Simulation summary

MoCa7O7 (P4/nmm) was studied in r2SCAN meta-GGA, where its surface energy of the lowest termination of the easiest face equals 0.78 J/m².

phenacite-type MoLi2O4 was studied in r2SCAN meta-GGA, where its theoretical least direct gap equals 4.88 eV.

AlSiS3 (R-3) was studied in HSE06, on the structure from optB86b-vdW, of the electrons alone, at long wavelengths, where its refractive index in HSE06 equals 2.401 and its birefringence in HSE06 equals 0.467.

Within r²SCAN+rVV10, Sr2PN3 (Cmce) is found to have a mean surface energy of the equilibrium shape of 1.07 J/m², a share of the equilibrium shape on its main form of face of 37 %, a flatness of the equilibrium shape of 1.19, an elongation of the equilibrium shape of 1.1, a sphericity of the equilibrium shape of 0.87 and a formation energy of a 5 nm particle of -1.147 eV per atom.

Within r2SCAN meta-GGA, β-CuI (P-3m1) is found to have a volume of 27.7 Å³/atom. When CuI (F-43m) is measured, the volume is 27.74 Å³/atom (diffraction).

Co5KO8 (P2_1/m) (no spin) was studied in r²SCAN+U, where its theoretical least direct gap equals 1.49 eV.

π-GeS was studied in r²SCAN+rVV10, where its density equals 4.06 g/cm³, its energy above competing phases equals 36 meV/atom and its cohesive energy equals 3.83 eV/atom. In experiments on GeS (Pnma), the cohesive energy is 715 kJ/mol (heats of formation). In experiments on GeS (amorphous), the density is 3.31 g/cm³.

Within HSE06 hybrid DFT, AcBiO2Te (I4mm) is found to have a theoretical least direct gap of 1.60 eV.